DFT results

Compound  Space group  Theory  Result  lab value
I1 Sb1 Se1  No. 62  r²SCAN+D4  ω_max(Γ) with LO-TO splitting 224 cm-1  -
rock-salt HfC  -  MACE-MPA-0 (a learned potential that was trained on PBE), at its own relaxed structure and not DFT's  enthalpy of formation -1.0 eV per atom  formation enthalpy = -230.1 kJ/mol (298 K)
orthoferrite YbFeO3  -  revPBE  atomic volume 11 Å³/atom  volume = 11.01 Å³/atom (diffraction)
cubic BaSnO3  -  BEEF-vdW  enthalpy of formation -2.2 eV per atom  -